Calculated properties

## chalcostibite-type copper antimony diselenide, (010) in-plane biaxial strain of +1.2%
PBEsol0 results
calculated energy band gap: 1.78 eV
experiment: unstrained CuSbSe2 (Pnma): band gap 1.04 eV (powder, diffuse reflectance)

## rocksalt zirconium nitride, (001) in-plane biaxial strain of -1.2%
r²SCAN results
frequency of the lowest Γ-point optical mode (negative values denote imaginary frequencies): 474.5 cm^-1